Calculated properties

* orthorhombic Zr$_2$TeSe (Pmc2$_1$): LAK (remark: doubtful: it includes the strain energy of another functional's geometry) formation energy from the elements -1.03 eV per atom
* orthorhombic GaZnPO (Pmc2$_1$): BEEF-vdW (remark: doubtful: it includes the strain energy of another functional's geometry) formation energy from the elements -0.77 eV per atom
* tetragonal SnHg$_2$GeAs$_4$ (I$\bar{4}$): MACE-MPA-0 (machine-learned potential) formation energy from the elements 0.03 eV per atom
* monoclinic AlRbP (C2/m): DFT (LDA) (remark: doubtful: it includes the strain energy of another functional's geometry) formation energy from the elements -0.51 eV per atom
* tetragonal Li$_2$SrO$_2$ (I4$_1$/amd): vdW-DF-C09 (remark: doubtful: it includes the strain energy of another functional's geometry) formation energy from the elements -2.32 eV per atom
* orthorhombic CdPt$_2$Ca$_2$ (Immm): PET-OMAD-S (machine-learned potential) formation energy from the elements -0.78 eV per atom
* AuIn2Sn2Sb (P2/m), 1 + 1 superlattice: DFT-PBEsol formation energy from the elements -0.05 eV per atom
* Sr3Ca3SeTeS4 (C2), 2 + 2 superlattice: DFT-PBEsol formation energy from the elements -2.05 eV per atom
* cubic AlPt$_3$: RPA@r2SCAN formation energy from the elements -0.71 eV per atom; vs observed: AlPt3 (P4/mbm): formation enthalpy -280 kJ/mol, or -0.7255 eV/atom (quoted from the de Boer 1988 and Pretorius 1991 compilations)
* orthorhombic BAl$_2$PSb$_2$ (Imm2): PBEsol+D3(BJ) (remark: doubtful: it includes the strain energy of another functional's geometry) formation energy from the elements 0.14 eV per atom
* tetragonal InMg$_2$Rh$_3$ (P4/mmm): r2SCAN+D3(BJ)-ATM formation energy from the elements -0.54 eV per atom
* cubic Ir$_2$LiSi (Fm$\bar{3}$m): RPA@r2SCAN formation energy from the elements -0.66 eV per atom
* rhombohedral CaSrO$_2$ (R$\bar{3}$m), periodic 1/1 multilayer: RPA@r2SCAN formation energy from the elements -3.11 eV per atom
* monoclinic Ga$_3$AgAsPSe$_2$ (Pm), periodic 2/2 multilayer: DFT-PBEsol formation energy from the elements -0.36 eV per atom
* orthorhombic La$_6$LuYO$_2$ (Pmma), periodic 2/2 multilayer: DFT (r2SCAN) formation energy from the elements -1.24 eV per atom
* monoclinic Ta$_2$MoHfO$_8$ (P2/m), periodic 1/1 multilayer: rev-vdW-DF2 formation energy from the elements -2.66 eV per atom